C6H3CsN2O6 (P-1): theory against experiment

Volume. Experiment gives 12.15 Å³/atom (291 K, diffraction). Calculations give 11.45 Å³/atom with r²SCAN+rVV10.